Compound & Space group & System & experiment & Theory & Remark & Result \\
\hline
Ti$_{7}$NiSi$_{8}$ & Pm, No. 6 & -2.25% biaxial strain in the (001) plane & - & PET-OMat-S (machine-learned potential) & - & strain energy 13.31 meV per atom; mean in-plane stress (negative in compression) -6.608 GPa \\
GeSc$_{2}$SeTe$_{3}$ & Imm2, No. 44 & at 1.5 GPa & - & DFT-r2SCAN & - & calculated E$_{g}$^dir 0.503 eV \\
NiCdGa$_{4}$Bi$_{4}$ & C222, No. 21 & at 4.5 GPa & - & DFT-PBE & - & mean density of states in a window of roughly ±0.2 eV centred on E$_{F}$ 0.466 states/eV per atom \\
manganese diboride (MnB$_{2}$) & P6/mmm, No. 191 & - & volume = 7.93 Å³/atom (diffraction) & BLYP & not the ground state & volume 7.8 Å^3/atom \\
HfSnSi$_{2}$O$_{8}$ & I$\bar{4}$m2, No. 119 & -2.4% biaxial strain in the (001) plane & - & MACE-MPA-0 (machine-learned potential) & - & wavenumber of the lowest-lying optical phonon at the Brillouin zone centre (negative if imaginary) 112.4 1/cm \\
zinc-blende ZnSe & F-43m & -0.5% biaxial strain in the (001) plane & unstrained ZnSe (zinc blende, F-43m): highest zone-centre phonon = 205 cm⁻¹ (powder, 300 K, Raman scattering) & DFT-PBEsol & without LO-TO splitting & maximum zone-center phonon frequency (no LO-TO splitting) 212 1/cm \\
indium monosulfide (InS) & Pnnm, No. 58 & - & electron mass = 0.4 m_e (orthorhombic) & DFT-PBE & - & electron effective mass 0.41 mₑ \\
ordered Sn$_{0.1}$Si$_{0.4}$Ge$_{0.5}$ & Cm, No. 8 & -2% uniaxial strain along [001] & - & DFT-r2SCAN & - & volume 22.3 Å^3/atom \\
MgSiNi$_{3}$ & Pm$\bar{3}$m, No. 221 & - & - & revPBE & - & volume 15.5 Å^3/atom \\
IrRhPd$_{2}$ & C2/m, No. 12 & - & - & DFT-PBEsol & - & unit-cell edge length a 8.983 Å; unit cell dimension b 2.713 Å; unit cell dimension c 4.699 Å; mass per unit volume 14.96 g/cm^3; average nearest-neighbor distance 2.698 Å; β angle of the conventional unit cell 100.0 ° \\
AuNiPdSb & P3m1, No. 156 & - & - & DFT-PBEsol & doubtful & mean density of states in a window of roughly ±0.2 eV centred on E$_{F}$ 0.663 states/eV per atom; mean Fermi speed 3.796 10⁵ m/s \\
Ta$_{2}$WN$_{3}$ & R32, No. 155 & - & - & SevenNet-l3i5 (machine-learned potential) & - & polycrystalline shear modulus in the Voigt-Reuss-Hill approximation 145.8 GPa; aggregate Young's modulus Y (VRH) 378.4 GPa; elastic stiffness coefficient c$_{11}$ 472.8 GPa; elastic stiffness coefficient c$_{12}$ 232.5 GPa; elastic stiffness coefficient c$_{13}$ 158.3 GPa; elastic stiffness coefficient c$_{33}$ 790.1 GPa \\
NiVTe4 & P21/m & +2.4% uniaxial strain along [010], other dimensions held & - & DFT-PBEsol & - & mean density of states in a window of roughly ±0.4 eV centred on E$_{F}$ 0.622 states/eV per atom; strain energy 3.191 meV per atom; uniaxial normal stress (compression negative) 1.768 GPa \\
thiospinel nickel cobalt sulfide & - & - & - & DFT-PBEsol & - & mean density of states in a window of roughly ±0.4 eV centred on E$_{F}$ 0.522 states/eV per atom \\
schuetteite (Hg$_{3}$SO$_{6}$) & P3$_{1}$21, No. 152 & - & - & r²SCAN+D3(BJ) & - & electron effective mass 0.34 mₑ \\
cubic sodium tantalate & - & - & - & DFT (LDA) & doubtful & electron effective mass 0.38 mₑ \\
ordered GaTe$_{0.5}$Se$_{0.5}$ & R3m, No. 160 & -2.4% biaxial strain in the (0001) plane & - & DFT (LDA) & - & volume 25.7 Å^3/atom \\
PbSi$_{3}$C$_{4}$ & P3m1, No. 156 & - & - & GFN1-xTB (tight binding) & - & volume 12.6 Å^3/atom \\
Li$_{4}$Na$_{2}$HgPb & P4/mmm, No. 123 & +0.8% biaxial strain in the (001) plane & - & WC & - & mean density of states in a window of roughly ±0.2 eV centred on E$_{F}$ 0.421 states/eV per atom \\
K5Cr8O16 & P-1 & - & - & DFT-r2SCAN & - & total magnetic moment per atom 0.72 μB per atom \\
Ag$_{3}$AsSe$_{3}$ & R3c, No. 161 & -3% biaxial strain in the (0001) plane, other dimensions held & - & r²SCAN+D4 & - & orientationally averaged effective hole mass (harmonic average) 0.425 mₑ \\
barium iodide (BaI$_{2}$) & Fm$\bar{3}$m, No. 225 & - & - & DFT-PBEsol & - & static dielectric constant κ 8.6 \\
SnSSe & - & 2D slab & - & DFT-HSE06 & doubtful & ionization energy 6.13 eV \\
SnSi$_{6}$C$_{7}$ & R3m, No. 160 & - & - & GFN1-xTB (tight binding) & - & electron effective mass 0.64 mₑ \\
YIn$_{4}$N$_{5}$ & C2/m, No. 12 & - & - & MACE-MPA-0 (machine-learned potential) & - & ΔE$_{f}$ -0.15 eV per atom \\
tin dioxide (SnO$_{2}$) & P4$_{2}$/nmc, No. 137 & - & - & PET-OMAD-S (machine-learned potential) & doubtful: the cell is unstable against strain in DFT & elastic stiffness coefficient c$_{11}$ 252.8 GPa; elastic stiffness coefficient c$_{12}$ 245.1 GPa; elastic stiffness coefficient c$_{13}$ 74.80 GPa; elastic stiffness coefficient c$_{33}$ 195.9 GPa; elastic stiffness coefficient c$_{44}$ -18.47 GPa \\
ordered In$_{0.5}$Ga$_{0.5}$N & Pmc2$_{1}$, No. 26 & -0.75% uniaxial strain along [010] & In0.5Ga0.5N (alloy, wurtzite, P63mc): band gap = 1.75 eV (film, 295 K, optical absorption) & HSE06@PBE & - & calculated electronic band gap 1.61 eV \\
MnFeNi$_{6}$ & P4/mmm, No. 123 & - & - & DFT (LDA) & - & mean density of states in a window of roughly ±0.2 eV centred on E$_{F}$ 0.917 states/eV per atom; spin polarisation in the vicinity of the Fermi level -11.19 %; largest atomic spin magnetic moment 2.939 μ_B \\
Hf$_{4}$ZrC$_{2}$N$_{3}$ & Imm2, No. 44 & +1% biaxial strain in the (001) plane & - & DFT-PBE & - & largest Zr–ligand distance in the first coordination shell 2.378 Å; strain component in the direction normal to (001) -0.538 % \\
In$_{2}$V$_{2}$O$_{3}$S$_{3}$ & C2, No. 5 & +0.8% biaxial strain in the (001) plane & - & CHGNet 0.3.0 (machine-learned potential) & - & volume 17.9 Å^3/atom \\
PbCdSeTe & R3m, No. 160 & -1% biaxial strain in the (0001) plane & - & RPBE & - & calculated electronic band gap 0.23 eV \\
Zn$_{4}$SSe$_{2}$Te & P3m1, No. 156 & - & - & DFT-PBE & - & elastic stiffness coefficient c$_{33}$ 110.1 GPa; elastic stiffness coefficient c$_{44}$ 21.57 GPa; Poisson's ratio (Voigt–Reuss–Hill average) 0.297; longitudinal wave velocity of the polycrystalline aggregate 4.236 km/s; transverse wave speed c$_{T}$ in a polycrystalline solid 2.277 km/s; Debye characteristic temperature from elastic data 262.1 K \\